Calculated properties

crystal & symmetry & case & method & remark & result & observed \\
\hline
C$_2$GeSi$_2$Sn & P3m1 & - & PBE+rVV10L & - & electronic DOS in a window of about ±0.4 eV centered on the Fermi energy 0.116 states/eV per atom & - \\
NiAs-type chromium(II) telluride & P6$_3$/mmc & - & DFT (LDA) & - & V/N 20.9 A^3/atom & volume 21.31 Å³/atom (diffraction) \\
BaBrI & F$\bar{4}$3m & - & DFT-PBEsol & - & lowest q = 0 optical phonon frequency ν$_{opt}$ (minus sign if imaginary) 79.29 cm-1 & - \\
wurtzite aluminium antimonide & P6$_3$mc & ε_[0001] = -2.25%, uniaxial & DFT-r2SCAN & - & lowest q = 0 optical phonon frequency ν$_{opt}$ (minus sign if imaginary) 47.17 cm-1 & - \\
rock-salt titanium mononitride & Fm$\bar{3}$m & (111)-plane biaxial strain: +1.6% & MEAM (force field) & - & V/N 9.7 A^3/atom & unstrained TiN (Fm-3m): volume 9.49 Å³/atom (diffraction) \\
C$_2$TiW & Pmm2 & - & DFT-r2SCAN & - & electronic DOS in a window of about ±0.2 eV centered on the Fermi energy 0.711 states/eV per atom; average Fermi velocity 2.842 10⁵ m/s & - \\
GeSi$_4$Ta$_2$W & Pmm2 & - & DFT-r2SCAN & - & electronic DOS in a window of about ±0.2 eV centered on the Fermi energy 0.449 states/eV per atom & - \\
O$_5$SbTa & Pm & (100)-plane biaxial strain: -1.6% & HSE06@PBE & - & computed energy gap 3.56 eV & - \\
CdF2 & P42/mnm & on the lattice of HgF2 & PBE0 & - & computed energy gap 5.24 eV & unstrained CdF2 (Fm-3m): band gap 8.0 eV (approximate) \\
IrLi$_7$Mn$_4$O$_{12}$ & C2 & - & MACE-MPA-0 (machine-learned potential) & without LO-TO splitting & highest-frequency Γ mode without LO–TO splitting 605 cm-1 & - \\
AsGaInN & R3m & under biaxial strain of +2% in the (11$\bar{2}$0) plane, other dimensions fixed & DFT-PBEsol & - & nearest-neighbor distance averaged over all atoms 2.262 Å; minimum distance from N to its nearest neighbors 2.143 Å; largest N–ligand distance in the first coordination shell 2.186 Å & - \\
arsenic(III) selenide & C2/m & ε_[001] = +2%, uniaxial & PBE+D3(BJ) & - & strain energy 1.310 meV/atom; uniaxial tensile stress (negative in compression) 0.955 GPa & - \\
ordered InSe$_{0.75}$S$_{0.25}$ & P3m1 & P3m1-ordered, unlike-pair fraction 0% & optB88-vdW & - & energy relative to the P3m1 ordering with 17% unlike pairs -0.427 meV/atom & - \\
SbGaSe2Te & Cm & +2% biaxial strain in the (100) plane & r2SCAN+D3(BJ) & - & computed energy gap 0.00 eV & - \\
Cd2SSe & Cm & Cm order with 44% unlike pairs & DFT-PBE & - & unit-cell edge length a 15.84 Å; unit-cell edge length b 4.293 Å; unit-cell edge length c 10.22 Å; density 4.994 g/cm3; nearest-neighbor distance averaged over all atoms 2.601 Å; conventional unit-cell parameter β 105.3 ° & - \\
MnFe7 & Cmmm & +0.5% biaxial strain in the (010) plane & MEAM (force field) & - & strain energy 0.589 meV/atom; average in-plane stress (σ$_{xx}$ + σ$_{yy}$)/2 (tensile > 0) 1.585 GPa & - \\
Li3Cr2Zn3 & P4mm & +1% biaxial strain in the (001) plane & SevenNet-l3i5 (machine-learned potential) & doubtful: it relaxed to a cell whose proportions differ from the given one's by over 8% & strain energy 0.482 meV/atom; average in-plane stress (σ$_{xx}$ + σ$_{yy}$)/2 (tensile > 0) 0.489 GPa & - \\
AuInSe$_4$Zn$_2$ & I$\bar{4}$2m & - & DFT-PBE & - & V/N 25.9 A^3/atom & - \\
zinc-blende gallium(III) phosphide & - & - & DFT-r2SCAN & - & computed smallest direct gap 2.334 eV & smallest direct gap 2.89 eV \\
TiRu3O8 & C2/m & - & DFT-PBE & doubtful: it includes the strain energy of another functional's geometry & E$_{form}$ -1.49 eV per atom & - \\
Nb2MnFe & P4/mmm & - & PET-OMat-S (machine-learned potential) & - & V/N 14.5 A^3/atom & - \\
MoTe$_4$V & P$\bar{6}$m2 & - & rev-vdW-DF2 & - & E$_{form}$ -0.28 eV per atom & - \\
CsCl-type lithium chloride & - & - & r2SCAN+D4 & - & computed smallest direct gap 5.927 eV & LiCl (rock salt, Fm-3m): band gap 9.4 eV (mostly low-temperature values) \\
murashkoite (iron(III) phosphide) & - & (001)-plane biaxial strain: +4.5% & PET-OMat-S (machine-learned potential) & - & strain energy 48.27 meV/atom; average in-plane stress (σ$_{xx}$ + σ$_{yy}$)/2 (tensile > 0) 13.67 GPa & - \\